Simulation summary

formula	symmetry	case	method	volume [Å³/atom]	measured
NiPtCu8	P2/m, monoclinic	-	SevenNet-l3i5 (machine-learned potential)	12.2	-
β-HfNBr	R-3m, rhombohedral	-	MACE-MPA-0+D3(BJ) (machine-learned potential)	18.7	HfNBr (Pmmn): volume 21.12 Å³/atom (diffraction)
In5Al2As5P2	R3m, rhombohedral	-	r2SCAN meta-GGA	26.0	-
NbRu2Al	Fm-3m, cubic	+1% (001) biaxial strain	r²SCAN+D3(BJ)	14.6	unstrained NbRu2Al (Fm-3m): volume 14.43 Å³/atom (diffraction)